According to PBEsol, tetragonal Ni2AuSi in I4/mcm has an elastic stiffness c33 of 297.6 GPa, an elastic stiffness c44 of 58.29 GPa, a max. Γ phonon freq. (computed cell) of 387.6 1/cm, a Hill-averaged Poisson ratio of 0.360, a longitudinal acoustic velocity (polycrystalline average) of 4.836 km/s and a transverse wave speed cT in a polycrystalline solid of 2.261 km/s.

At the vdW-DF level, orthorhombic AlAu in Pnma shows an atomic volume of 19 Å^3/atom.

According to r2SCAN, orthorhombic Cd2SrO3 in Immm (remark: without LO-TO splitting) has a top zone-centre optical mode of 560 1/cm.

At the r2SCAN level, cubic GaCoMn2 in F-43m (+1.2% biaxial strain in the (001) plane) shows a mass density of 7.709 g/cm³, an average nearest-neighbor distance of 2.556 Å, a smallest first-neighbour distance of gallium of 2.556 Å, a distance from Ga to its farthest first-shell neighbor of 2.556 Å and an out-of-plane strain normal to (001) of -1.961 %.

At the LDA+SOC level, cubic PbCuRh2 in Fm-3m shows an electronic DOS in a window of about ±0.2 eV centered on the Fermi energy of 0.379 states/eV per atom and a mean carrier speed at the Fermi energy of 5.173 10⁵ m/s.

According to PBEsol, trigonal WPtBaO6 in P312 has a directional harmonic mean hole mass ⟨1/mh*⟩⁻¹ of 1.375 mₑ, a polycrystalline shear modulus in the Voigt-Reuss-Hill approximation of 33.48 GPa, an E_Hill of 90.08 GPa, an elastic stiffness c11 of 179.3 GPa and an elastic stiffness c12 of 105.4 GPa.

According to AM05, orthorhombic PdV in Pmma (-0.75% uniaxial strain along [100]) has an atomic volume of 14 Å^3/atom.

According to PET-MAD-S 1.6 (machine-learned potential), tetragonal GaLaCa2N in P4/mmm has an elastic stiffness c44 of 39.15 GPa, a Hill-averaged Poisson ratio of 0.247, a longitudinal acoustic velocity (polycrystalline average) of 5.084 km/s, a transverse wave speed cT in a polycrystalline solid of 2.948 km/s and a ΘD (elastic) of 339.1 K.

When unstrained CdS (F-43m) is measured, the volume is 24.81 Å³/atom (diffraction). According to r2SCAN-L, cubic cadmium(II) sulfide in F-43m (+0.5% biaxial strain in the (110) plane) has an atomic volume of 26 Å^3/atom.

According to r2SCAN, monoclinic PbSn2Ca3Se6 in C2/m has a formation enthalpy of -1.4 eV per atom.

At the PBEsol level, cubic SrNaSb in F-43m (remark: doubtful; without LO-TO splitting) shows a top zone-centre optical mode of 151 1/cm.

At the r2SCAN+rVV10 level, monoclinic Ge2SO3 in P2_1 shows an atomic volume of 17 Å^3/atom.

At the PBE0 level, cubic NbTlBa2O6 in Fm-3m shows a calculated minimum direct energy gap of 4.834 eV.

At the PET-OMAD-S+D3(BJ) (machine-learned potential) level, tetragonal Ca5Se4Te in I4/m (-2% biaxial strain in the (001) plane) shows an atomic volume of 24 Å^3/atom.

According to WC, In5GaP4Sb2 in C222 (remark: doubtful: it includes the strain energy of another functional's geometry) has a formation enthalpy of -0.1 eV per atom.

According to r2SCAN+rVV10, monoclinic Tl2HSeBr in P2_1/m (+1.2% biaxial strain in the (001) plane) has a strain energy of 0.532 meV atom⁻¹ and an average in-plane stress (σxx + σyy)/2 (tensile > 0) of 0.264 GPa.

According to r2SCAN, tetragonal Mg2Na2PSb in P4mm has an electron effective mass m* of 0.29 mₑ.

According to HLE16, trigonal Cd2MgS3 in P3m1 has a mean clamped-ion dielectric constant of 3.924 and a directionally averaged long-wavelength refractive index of 1.981.

At the LDA level, tetragonal W2ZrTa3 in P4/mmm (+3% uniaxial strain along [001]) shows an atomic volume of 17 Å^3/atom.

At the r2SCAN level, marcasite-type ruthenium dinitride shows an electronic DOS in a window of about ±0.2 eV centered on the Fermi energy of 0.366 states/eV per atom.

At the LDA level, orthorhombic CaCs2ICl3 in Immm (remark: doubtful: it includes the strain energy of another functional's geometry) shows a formation enthalpy of -2.2 eV per atom.

According to r2SCAN, SrBiAsO6 in P312 has an atomic volume of 14 Å^3/atom.

In the lab, MnS2 (pyrite, Pa-3) shows an ordered moment of 5 μB (for Mn). At the v2-sregTM level, MnS2 in R-3m shows a maximum local spin moment of 2.916 Bohr magnetons.

At the MACE-MPA-0 (machine-learned potential) level, MgAg2GeS4 in I-4 shows an elastic stiffness c44 of 21.46 GPa, a Hill-averaged Poisson ratio of 0.374, a longitudinal acoustic velocity (polycrystalline average) of 4.236 km/s, a transverse wave speed cT in a polycrystalline solid of 1.901 km/s and a ΘD (elastic) of 224.4 K.